cubic RhMgIn3 (Pm-3m) was studied in r2SCAN, where its density equals 5.855 g/cm³, its mean distance to the nearest neighbour equals 2.769 Å, its lattice constant a equals 5.114 Å and its mean distance from the Rh site to its 6 nearest neighbours equals 2.557 Å.

Within r2SCAN+rVV10, CoBiS3 (C2/m) is found to have a density of 5.529 g/cm³, a mean distance to the nearest neighbour of 2.312 Å, a lattice constant a of 6.025 Å, a lattice constant b of 10.31 Å, a lattice constant c of 7.475 Å and a β of the conventional cell of 109.6 °.

K2CAs2 (I4/mmm) was studied in r2SCAN, where its density equals 2.115 g/cm³, its mean distance to the nearest neighbour equals 2.406 Å, its lattice constant a equals 6.678 Å, its lattice constant c equals 8.455 Å and its mean distance from the As site to its first shell of neighbours equals 1.772 Å.

Within rVV10, triclinic C46H44N6S2 (P-1) is found to have a density of 1.323 g/cm³, a mean distance to the nearest neighbour of 1.158 Å, a lattice constant a of 9.722 Å, a lattice constant b of 9.954 Å, a lattice constant c of 10.71 Å and a mean distance from the S site to its first shell of neighbours of 1.665 Å.

orthorhombic GeO (Pmma) was studied in r2SCAN+D3(BJ), where its density equals 4.283 g/cm³, its mean distance to the nearest neighbour equals 1.795 Å, its lattice constant a equals 4.344 Å, its lattice constant b equals 2.938 Å, its lattice constant c equals 5.385 Å and its mean distance from the O site to its 2 nearest neighbours equals 1.795 Å.

Within r2SCAN, tetragonal Ni2AgAl4 (I4mm) is found to have a density of 5.773 g/cm³, a mean distance to the nearest neighbour of 2.519 Å, a lattice constant a of 3.129 Å, a lattice constant c of 19.58 Å and a mean distance from the Al site to its 12 nearest neighbours of 2.736 Å.

Te (Pnnm) was studied in r2SCAN+D3(BJ), where its density equals 5.324 g/cm³, its mean distance to the nearest neighbour equals 2.752 Å, its lattice constant a equals 4.834 Å, its lattice constant b equals 11.51 Å, its lattice constant c equals 17.17 Å and its mean distance from the Te site to its 2 nearest neighbours equals 2.758 Å. As measured, Te (A8, hexagonal, P3121) has a density of 6.247 g/cm³ (298 K).

hexagonal Hf2CrN (P63/mmc) was studied in r2SCAN (remark: not the ground state), where its density equals 11.38 g/cm³, its mean distance to the nearest neighbour equals 2.416 Å, its lattice constant a equals 3.155 Å, its lattice constant c equals 14.31 Å and its mean distance from the Hf site to its 3 nearest neighbours equals 2.257 Å.

hexagonal ScTiNi4Al2 (P-6m2) was studied in r2SCAN, where its density equals 5.772 g/cm³, its mean distance to the nearest neighbour equals 2.462 Å, its lattice constant a equals 4.027 Å, its lattice constant c equals 7.814 Å and its mean distance from the Ti site to its 8 nearest neighbours equals 2.600 Å.

Within r2SCAN, antifluorite Rb2O is found to have a density of 4.040 g/cm³, a mean distance to the nearest neighbour of 2.922 Å, a lattice constant a of 6.749 Å and a mean distance from the Rb site to its 4 nearest neighbours of 2.922 Å. In experiments on Rb2O (Fm-3m), the density is 4 g/cm³ and a = 6.742 Å (cubic).

Within PBEsol, tetragonal Co2NiIn3 (I4/mmm) (56% unlike-species pairs, I4/mmm ordering) is found to have a density of 9.793 g/cm³, a mean distance to the nearest neighbour of 2.658 Å, a lattice constant a of 4.360 Å and a lattice constant c of 18.59 Å.

monoclinic ReAu3Cu (C2/c) was studied in PBEsol, where its density equals 17.96 g/cm³, its mean distance to the nearest neighbour equals 2.720 Å, its lattice constant a equals 4.754 Å, its lattice constant b equals 14.06 Å, its lattice constant c equals 4.766 Å and its β of the conventional cell equals 102.5 °.

Within PBEsol, cubic LaCeMn2Al6 (Fm-3m) is found to have a density of 4.810 g/cm³, a mean distance to the nearest neighbour of 2.471 Å, a lattice constant a of 9.128 Å and a mean distance from the Ce site to its 12 nearest neighbours of 3.227 Å.

Pb3In2O5Se (P4/mmm) was studied in PBEsol, where its density equals 8.959 g/cm³, its mean distance to the nearest neighbour equals 2.364 Å, its lattice constant a equals 4.166 Å, its lattice constant c equals 10.79 Å and its mean distance from the Pb site to its first shell of neighbours equals 2.856 Å.

TiHfIn (P4/nmm) was studied in r2SCAN, where its density equals 8.851 g/cm³, its mean distance to the nearest neighbour equals 2.887 Å, its lattice constant a equals 4.127 Å, its lattice constant c equals 7.515 Å and its mean distance from the Ti site to its 9 nearest neighbours equals 3.013 Å.

Mn2PdIn (F-43m) was studied in PBEsol, where its density equals 9.021 g/cm³, its mean distance to the nearest neighbour equals 2.705 Å, its lattice constant a equals 6.247 Å and its mean distance from the Pd site to its 8 nearest neighbours equals 2.705 Å. Measurements on it find a = 6.399 Å (polycrystal, 295 K, X-ray diffraction).

Within r2SCAN, rhombohedral Bi2PS (R-3m) is found to have a density of 7.983 g/cm³, a mean distance to the nearest neighbour of 2.912 Å, a lattice constant a of 3.963 Å, a lattice constant c of 22.07 Å and a mean distance from the P site to its 6 nearest neighbours of 2.888 Å.

rhombohedral Zn3ScInSe6 (R3) was studied in r2SCAN, where its density equals 4.858 g/cm³, its mean distance to the nearest neighbour equals 2.475 Å, its lattice constant a equals 7.020 Å, its lattice constant c equals 19.93 Å and its mean distance from the Sc site to its 4 nearest neighbours equals 2.583 Å.

Within HSE06, cubic Li6PS5Cl (F-43m) is found to have a density of 1.679 g/cm³, a mean distance to the nearest neighbour of 2.306 Å, a lattice constant a of 10.20 Å and a mean distance from the S site to its first shell of neighbours of 2.201 Å. Experiment gives it a = 9.856 Å (argyrodite, powder).

SrPtSbAs (P21/m) was studied in PBEsol, where its density equals 8.258 g/cm³ and its mean distance to the nearest neighbour equals 2.722 Å.

Within r2SCAN+D3(BJ), monoclinic C26H12Cl4GaTe14 (P21/m) is found to have a density of 3.541 g/cm³, a mean distance to the nearest neighbour of 1.499 Å, a lattice constant a of 7.700 Å, a lattice constant b of 35.83 Å, a lattice constant c of 8.517 Å and a β of the conventional cell of 112.1 °.

Within r2SCAN, tetragonal CdAu5Zn2 (I4/mmm) is found to have a density of 14.90 g/cm³, a mean distance to the nearest neighbour of 2.817 Å, a lattice constant a of 6.697 Å, a lattice constant c of 6.103 Å and a mean distance from the Au site to its 14 nearest neighbours of 3.002 Å.

Zr4TlCdC2 (P-6m2) was studied in r2SCAN, where its density equals 7.921 g/cm³, its mean distance to the nearest neighbour equals 2.525 Å, its lattice constant a equals 3.358 Å, its lattice constant c equals 15.15 Å and its mean distance from the Tl site to its 6 nearest neighbours equals 3.188 Å.

Within r2SCAN, K2YAsO4 (P2/m) is found to have a density of 4.201 g/cm³, a mean distance to the nearest neighbour of 2.361 Å, a lattice constant a of 5.806 Å, a lattice constant b of 3.388 Å, a lattice constant c of 6.449 Å and a β of the conventional cell of 107.5 °.